Computed values

When the (210) surface of In4Se (I4/m) is calculated with r2SCAN+rVV10, the vacuum work function is 4.0 eV.
When CaPt3O6 (C2/m, no. 12) is calculated with HSE06, the theoretical band gap E_g is 2.6 eV.
We ran G₀W₀@r2SCAN on CaTaN2 (R-3m, no. 166) and found that its G0W0 quasiparticle lifetime of electrons 2 eV above the Fermi level is 3.1 fs, its electron inelastic mean free path λ at 2 eV in the G0W0 approximation is 1.5 nm, its electron inelastic mean free path λ at 5 eV in the G0W0 approximation is 1.1 nm, its τ_h at 2 eV (G₀W₀) is 3.6 fs and its hole IMFP at 2 eV (G0W0) is 1.7 nm.
We ran a search for other structures (r2SCAN+rVV10, from learned potentials' guesses) on (PH2F2)(BF4) (P1, no. 1) and found that its energy of the lowest competing structure found in a search relative to this crystal is -33 meV/atom.
As measured, K0.5Bi0.5TiO3 (alloy, P4mm) has an optical gap of 3.01 eV (ceramic, direct, (αhν)^2 plot, UV-visible Tauc plot). We ran HSE06 on KBiTi2O6 (P4mm, no. 99) and found that its theoretical band gap E_g is 3.8 eV.
We ran HSE06 on Cs4Ge4O6SeS3 (R3m, no. 160) and found that its magnetization M is 0.0 Bohr magnetons per atom.
We ran r2SCAN on Ti2Nb3Co4CuGe5 (I-4m2, no. 119) (temperature: 300) and found that its phonon thermal conductivity κ_ph in the direction where it is highest, from the Boltzmann equation with r2SCAN at 300 K is 22.12 W m⁻¹ K⁻¹, its directionally averaged lattice thermal conductivity κ_l at 300 K for a monoisotopic composition (Peierls–Boltzmann equation, r2SCAN) is 20.60 W m⁻¹ K⁻¹, its 4-phonon to total scattering rate ratio for heat-carrying modes (phonon BTE, r2SCAN, 300 K) is 3.6 %, its phonon MFP at 50% of cumulative κ_L at 300 K from the Boltzmann transport equation with r2SCAN is 51.2 nm, its r2SCAN phonon thermal conductivity in the a direction at 300 K from Boltzmann transport theory is 22.12 W m⁻¹ K⁻¹ and its κ_L along b at 300 K (r2SCAN, phonon BTE) is 22.12 W m⁻¹ K⁻¹.
In experiments on ZrMo2 (Fd-3m), the bulk modulus is 200.4 GPa (C15, sample with 5% Mo second phase, 0.7% porosity, ultrasonic velocities). We ran r2SCAN on C15 ZrMo2 and found that its bulk modulus is 196 GPa.
When LiCa3Al6O12 (R3m, no. 160) is calculated with r2SCAN, the modulus of rigidity is 29 GPa and the modulus of elasticity is 72 GPa.
We ran Boltzmann equation in r2SCAN on MgAl4SiP6 (I2_12_12_1, no. 24) and found that its lattice thermal conductivity anisotropy ratio κ_max/κ_min at 300 K (BTE, r2SCAN) is 1.43, its minimum principal component of κ_ph(300 K) from the BTE at the r²SCAN level is 32.76 W m⁻¹ K⁻¹, its mean fractional phonon linewidth at T = 300 K from r²SCAN Boltzmann transport calculations is 0.35 % and its κ_l,avg at T = 300 K (r²SCAN) is 41.2 W m⁻¹ K⁻¹.
We ran r2SCAN on Na3LiMg4Al2(PO4)6 (C2) and found that its E_form is -2.7 eV atom⁻¹.
We ran r2SCAN on MgSc2ZrN4 (P4/mmm) and found that its volume per atom is 11 Å3/atom.
We ran r2SCAN on MnBe2 (P6_3/mmc, no. 194) and found that its site magnetic moment (max.) is 3.08 Bohr magnetons, its saturation magnetisation μ_0M_s is 0.00 T, its magnitude of the spin polarisation P at the Fermi energy is 0.00 % and its energy advantage of parallel spin alignment over the best alternative arrangement is -226 meV per magnetic atom.
When kyanite-type Al2GeO5 is calculated with r2SCAN, the bulk modulus is 176 GPa.
We ran r2SCAN on RuPdAs6 (Pn-3, no. 201) and found that its E_form is -0.3 eV atom⁻¹.
In experiments on ScNbO4 (P2/c), the band gap is 4.8 eV (monoclinic wolframite-type, powder, UV-vis diffuse reflectance). We ran HSE06 on wolframite-type ScNbO4 (P2/c) and found that its theoretical band gap E_g is 5.1 eV.
When NaDyF4 (Pnma) is calculated with r2SCAN, the bulk modulus is 80 GPa.
We ran r2SCAN+D4 on LiSe (P63/mmc) and found that its modulus of rigidity is 17 GPa and its modulus of elasticity is 44 GPa.
When Ti2TaB4 (Imm2, no. 44) is calculated with r2SCAN, the crystallographic density D_x is 7.69 g/cm3, the energy above the lowest-energy combination of other phases is 1 meV/atom, the crystal binding energy relative to isolated atoms is 7.01 eV atom⁻¹ and the Fermi-level density of states is 0.26 per eV per atom.
When Ta6CoSb (Pm-3, no. 200) is calculated with r2SCAN, the magnetization M is 0.0 Bohr magnetons per atom.
When B4AsP3 (P-43m, no. 215) (temperature: 300) is calculated with Boltzmann equation in PET-MAD, on a structure that the potential relaxed and DFT didn't, the MLIP-BTE fraction of phonon thermal conductivity arising from intermode tunneling at 300 K is 0.16 %, the 4-phonon scattering normalised by total scattering for heat-transporting modes at 300 K (phonon Boltzmann equation, MLFF) is 3.3 %, the MFP below which phonons contribute 50% of κ_lat at 300 K (ML potential, BTE) is 900.7 nm, the BTE-calculated a-axis lattice thermal conductivity κ_L at T = 300 K using a machine learning potential (MLP) is 345.89 W m⁻¹ K⁻¹, the MLIP-based phonon thermal conductivity in the b direction at 300 K from Boltzmann transport theory is 345.89 W m⁻¹ K⁻¹ and the MLIP-based BTE lattice thermal conductivity along c at 300 K is 345.89 W m⁻¹ K⁻¹.
When NaMgBr2Cl(120) surface (Pnma, no. 62) is calculated with r2SCAN, the surface energy per unit area is 0.3 J m⁻².
When Cs5SnSbP2 (Pnma, no. 62) is calculated with r2SCAN+rVV10, the E_form is -0.6 eV atom⁻¹.
We ran DD-RSH-CAM with spin-orbit coupling on PbZrMoO6 (R3m, no. 160) and found that its theoretical DD-RSH-CAM minimum direct gap minus fundamental gap is 0.39 eV.